NbTiMo2 (space group Fm-3m) / PET-MAD-S 1.6 (machine-learned potential) / bulk modulus: 149 GPa
CsCl-type SrCd / DFT (PBE) / bulk modulus: 25 GPa
CsCl-type ZrRu / DFT (PBEsol) / bulk modulus: 200 GPa
CaSiF6 (space group Fm-3m) / vdW-DF-C09 / bulk modulus: 69 GPa
B2AsSb (space group R3m), +1.5% axial strain in the [0001] direction / DFT (PBEsol) / bulk modulus: 113 GPa
Cu3Ni (space group P-6m2) / PET-OMAD-S (machine-learned potential) / bulk modulus: 168 GPa
NaH (space group Fm-3m), at 3 GPa / DFT (PBEsol) / bulk modulus: 35 GPa; vs lab value: NaH (Fm-3m): bulk modulus 19.4 GPa (powder, high-pressure X-ray diffraction)
B1 LaSb / DFT (PBEsol) / bulk modulus: 57 GPa; vs lab value: bulk modulus 71.5 GPa